First-principles data

[DFT (PBEsol)] Ti2CoAu in P4/mmm, #123 (remark: doubtful: it relaxed to a cell whose proportions differ from the given one's by over 8%): V/N = 14.5 Å³/atom
[LAK] PdPtNi2Si4 in P1: calculated electronic band gap = 0.00 eV
[SevenNet-l3i5 (machine-learned potential)] Ta2V2Cr7FeMo4 in I-42m: compression modulus = 255 GPa
[PET-OMat-S (machine-learned potential)] V3Fe4 in I4/mmm, +1% biaxial strain in the (001) plane: V/N = 12.2 Å³/atom
[DFT (PBEsol)] Mo2S2SeTe, 2D sheet, +2.4% biaxial strain in its plane: hole conductivity effective mass (directional harmonic mean) = 4.683 m0, strain energy = 14.46 meV/atom, mean in-plane 2D stress (positive = tensile) = 3.143 N/m
[rMS-RPBEl] cubic SrVO3, +4.5% shear strain between [110] and [001]: net magnetization = 0.20 μ_B/atom
[DFT (r2SCAN)] Al2SSe2 in I41md, -2.4% uniaxial strain along [110]: hole conductivity effective mass (directional harmonic mean) = 0.670 m0, strain energy = 0.669 meV/atom, stress along the uniaxial loading direction (positive for tension) = -0.304 GPa
[r2SCANh] Pb4CdS2Se3 in R3m, #160, at 8 GPa (remark: doubtful): calculated electronic band gap = 0.61 eV
[DFT (r2SCAN)] gallium(III) antimonide in Cmcm, #63 (remark: doubtful: it relaxed to a cell whose proportions differ from the given one's by over 8%): compression modulus = 33 GPa [experiment: GaSb (F-43m): bulk modulus 57 GPa]
[PET-OMat-S (machine-learned potential)] SnSi6C3Ge4 in Cm, #8, +1.5% uniaxial strain along [100]: V/N = 16.8 Å³/atom
[r2SCAN+SOC] TiNb2Si3Ge3 in C2, #5: density of states N(E) averaged over approximately E_F ± 0.2 eV = 0.253 states/eV per atom
[DFT (r2SCAN)] SnGeSi4C4 in Cm, at 3 GPa: V/N = 12.8 Å³/atom
[PET-OMAD-S (machine-learned potential)] Li3BiO4 in P2/c, #13: V/N = 10.2 Å³/atom
[hybrid DFT (HSE06)] Mg2BeZn2Te5 in I-4m2: volumetric mass density = 4.682 g/cm³, average nearest-neighbor distance = 2.648 Å, unit-cell parameter a = 4.324 Å, c-axis lattice parameter = 31.35 Å, avg. NN distance at the Be site (4 neighbors) = 2.522 Å
[N12] V3Al2C2N3 in R3m, #160: density of states N(E) averaged over approximately E_F ± 0.2 eV = 0.402 states/eV per atom
[PBEsol+DMFT] PdCo4Ag in F-43m, #216: maximum PM-phase persistent d-shell moment = 1.265 μ_B, largest unscreened (instantaneous) d-shell local moment = 1.732 μ_B, quasi-particle mass in units of the bare band mass = 3.824
[DFT (PBEsol)] Mn2Fe3Co2Ni3 in P4/mmm, #123: V/N = 10.4 Å³/atom
[DFT (PBEsol)] LiTiSn2O6 in I4/m, #87: ΔE_f = -1.76 eV atom⁻¹
[vdW-DF-cx] SrFe2O4 in Imma, #74 (remark: doubtful: it includes the strain energy of another functional's geometry): ΔE_f = -1.76 eV atom⁻¹
[PBEsol+DMFT] TaVIr2 in P4/mmm, P4/mmm order with 0% unlike pairs: maximum PM-phase persistent d-shell moment = 0.380 μ_B, largest unscreened (instantaneous) d-shell local moment = 1.879 μ_B, quasi-particle mass in units of the bare band mass = 1.219
[PET-OMat-S (machine-learned potential)] HoFe3Cu2 in P6/mmm, #191: ΔE_f = -0.02 eV atom⁻¹
[hybrid DFT (HSE06)] ZrTiV3Co in R3m, #160: calculated electronic band gap = 0.00 eV
[DFT (r2SCAN)] Mo6Ni7 in R-3m, #166, +1% uniaxial strain along [1-100]: density of states N(E) averaged over approximately E_F ± 0.4 eV = 1.140 states/eV per atom, strain energy = 0.838 meV/atom, stress along the uniaxial loading direction (positive for tension) = 2.179 GPa
[DFT (PBEsol)] Zr4Ag3Pt5Sn4 in P-43m, #215: V/N = 18.3 Å³/atom
[DFT (PBEsol)] Sn6SiGe3 in Imm2, #44, at 2 GPa: density of states N(E) averaged over approximately E_F ± 0.2 eV = 0.102 states/eV per atom
[AM05] Fe4Pt in I4/m, #87, spins parallel: calculated electronic band gap = 0.00 eV
[DFT-LDA] Y2Zn2In in P4/mbm, #127: calculated electronic band gap = 0.00 eV
[rVV10] C3H9ClSi in P2_1/m, #11, +5.4% shear strain between [001] and [010]: electron band mass = 0.53 m0
[HLE16] Sb6S2Te7 in C2/m: calculated electronic band gap = 0.34 eV
[DFT-LDA] Mg4Zn3O7 in R-3m, #166: hole conductivity effective mass (directional harmonic mean) = 1.160 m0
[HSE12] Ti4CoAg3 in P4/mmm, #123: density of states N(E) averaged over approximately E_F ± 0.2 eV = 0.339 states/eV per atom, spin polarisation in the vicinity of the Fermi level = 9.99 %, maximum local spin moment = 1.803 μ_B
[PET-OMat-S (machine-learned potential)] KMg4Bi3 in P4/mmm, #123: Hill shear modulus = 7.11 GPa, modulus of elasticity (Hill average) = 19.05 GPa, elastic stiffness coefficient c11 = 45.10 GPa, elastic stiffness coefficient c12 = 9.02 GPa, elastic stiffness coefficient c13 = 10.61 GPa, elastic stiffness coefficient c33 = 30.33 GPa